{"formula": "NbS", "sg": "P6̄m2", "case": "ε_biax = +0.75% in the (0001) plane", "measured": "unstrained NbS (P-6m2): volume 15.55 Å³/atom (diffraction)", "xc": "r2SCAN meta-GGA", "volume per atom [Å³ per atom]": 15.8}
{"formula": "Sr₃TiSiO₇", "sg": "I4mm", "xc": "r2SCAN meta-GGA", "volume per atom [Å³ per atom]": 12.1}
{"formula": "La₂MoO₆", "sg": "I4̄2m", "case": "at 6 GPa", "measured": "La2MoO6 (I-42m) at ambient pressure: volume 14.85 Å³/atom (diffraction)", "xc": "r2SCAN meta-GGA", "volume per atom [Å³ per atom]": 15.7}
{"formula": "Ta₅W₂", "sg": "C2/m", "xc": "HSE06 hybrid DFT", "volume per atom [Å³ per atom]": 17.4}
{"formula": "Mg₄Rh₂CoAu", "sg": "R3̄m", "xc": "DFT (PBEsol)", "volume per atom [Å³ per atom]": 14.8}
{"formula": "Pb3CdSSe3", "sg": "P4mm", "case": "+0.5% biaxial strain in the (001) plane", "xc": "DFT (PBEsol)", "volume per atom [Å³ per atom]": 26.4}
{"formula": "CoPd₂", "sg": "C2/m", "case": "spin polarization neglected", "xc": "r2SCAN meta-GGA", "volume per atom [Å³ per atom]": 13.4}
{"formula": "ScBr₂I", "sg": "C2/m", "xc": "rev-vdW-DF2", "volume per atom [Å³ per atom]": 32.9}
{"formula": "C4H3BrN2", "sg": "P21/c", "case": "at 1 GPa", "measured": "C4H3BrN2 (P21/c) at ambient pressure: volume 12.61 Å³/atom (193 K, diffraction)", "xc": "rVV10", "volume per atom [Å³ per atom]": 11.4}
{"formula": "ordered Ba₀.₅Sr₀.₅Ga", "sg": "C2", "xc": "PET-MAD-S 1.6 (machine-learned potential)", "volume per atom [Å³ per atom]": 36.5}
{"formula": "AlPS₂Se₂", "sg": "P1", "xc": "MACE-MPA-0 (machine-learned potential)", "volume per atom [Å³ per atom]": 25.6}
{"formula": "PdCu", "sg": "R3̄m", "measured": "PdCu (Pm-3m): volume 13.34 Å³/atom (diffraction)", "xc": "r2SCAN meta-GGA", "volume per atom [Å³ per atom]": 13.4}
{"formula": "Ni₇Ge", "sg": "P6̄m2", "case": "ε_biax = +3.6% in the (0001) plane", "xc": "HSE06 hybrid DFT", "remark": "doubtful: the cell isn't fully relaxed", "volume per atom [Å³ per atom]": 12.2}
{"formula": "LiNi₂", "sg": "Fd3̄m", "xc": "DFT (PBEsol)", "volume per atom [Å³ per atom]": 11.8}
{"formula": "C₇H₁₀O₅", "sg": "P1", "case": "at 4 GPa", "measured": "C7H10O5 (P1) at ambient pressure: volume 8.71 Å³/atom (100 K, diffraction)", "xc": "MACE-MPA-0+D3(BJ) (machine-learned potential)", "remark": "doubtful: it relaxed to a cell whose proportions differ from the given one's by over 8%", "volume per atom [Å³ per atom]": 7.9}
{"formula": "L10 CoPt", "sg": "P4/mmm", "measured": "volume 13.34 Å³/atom (diffraction)", "xc": "DFT-LDA", "volume per atom [Å³ per atom]": 12.6}